DFT results

compound  symmetry  system  theory  ΔG_pbx (pH 0, 0.4 V) [eV per atom]  atomic fraction lost to dissolution or gas evolution at pH 0 and 0.4 V (excluding O and H) [%]  PBR based on oxygen-containing solid products (pH 0, 0.4 V)
SnGa3Ag4Sc8  Pm-3m  pH: 0  a Pourbaix diagram (r²SCAN, with tabulated energies of ions and oxides)  4.05  69  0.1